Formula	Space group	Case	Method	Remark	Mean electron effective mass [electron masses]	observed
21R-SiC	R3m	-	PBEsol	-	0.51	SiC (phase not stated): electron mass = 0.6 m_e
CuAu-ordered Ga0.5Al0.5As	-	under biaxial strain of -0.5% in the (001) plane	PBE	-	0.06	-
ordered YGaAl0.5In0.5N3	P1	-	SCAN	-	0.38	-
Sr3SeTe2	P-6m2	-	r²SCAN	-	0.52	-
BaPbF4	P4/nmm	-	LDA	-	0.59	-
MgCdZn2O4	P3m1	-	r²SCAN	-	0.20	-
ordered In0.4Al0.6P0.4As0.6	Imm2	using the Ga2Al3P2As3 cell parameters	revTPSS	-	0.30	-
ordered ScIn0.5Ga0.5O3	Cm	-	SCAN	-	0.43	-
Cs2HgF4	I4/mmm	under an applied pressure of 2 GPa	PBEsol	-	0.58	-
Cu2ScGaO4	P-3m1	-	LDA	-	0.47	-
MgZn2O3	Cmc2_1	+3% (001) biaxial strain, out-of-plane dimension fixed	PBE	-	0.22	-
MoS2	-	sheet	non-SCC DFTB+LJ (tight binding)	-	0.59	-
ordered PbS0.5Te0.5	Pm	-	GLLB-SC	-	0.83	-
Sb2SeTe2	-	2D sheet, isotropic in-plane strain of +2.4%	LDA	-	0.09	-
h-boron nitride	-	-2.25% (0001) biaxial strain, out-of-plane dimension fixed	non-SCC DFTB+LJ (tight binding)	-	0.53	-
Sn3PO4F3	R3	-0.5% biaxial strain in the (0001) plane	PBE	-	0.88	-
ordered Cd0.8Hg0.2S	Imm2	-	r²SCAN+rVV10	-	0.12	-
TlInClBr	P4mm	-	LDA	doubtful	0.16	-
Zr4S5Se3	-	sheet, +1.6% biaxial strain in its plane	PBEsol	doubtful	0.47	-
ordered W0.25Mo0.75Te2	P-6m2	under uniaxial strain of +3% in the [1-100] direction	rev-vdW-DF2	doubtful	0.60	-
Al5P3As2	I-4m2	-	PW91	doubtful	0.34	-
SnCdO2	P4mm	under an applied pressure of 3 GPa	PBE	-	0.35	-
ScCu2InO4	C2/m	-	r²SCAN	-	0.53	-
AgBiV4O12	P-1	-	PBE	doubtful	3.29	-
wurtz-stannite MgCu2SiSe4	-	-	r²SCAN	-	0.17	-
NaReO4	I41/a	-	WC	-	2.98	-
YScAl2O6	P-3m1	-	revTPSS	-	0.40	-
InB2N2Sb	Cm	-	PBEsol	doubtful: the gap is so narrow that the bands may be inverted	0.17	-
SnHfSi2O8	Imm2	under an applied pressure of 5 GPa	PBEsol	-	0.34	-
ordered In0.5Ga0.5P	P3m1	-	r²SCAN	-	0.11	In0.5Ga0.5P (alloy, F-43m): electron mass = 0.092 m_e (film, optically detected cyclotron resonance)
ordered W0.25Mo0.75Se2	Imm2	under biaxial strain of +1.6% in the (010) plane	optB88-vdW	doubtful	0.59	-
Ca3SO6	Cmcm	at 2 GPa	LDA	-	0.59	-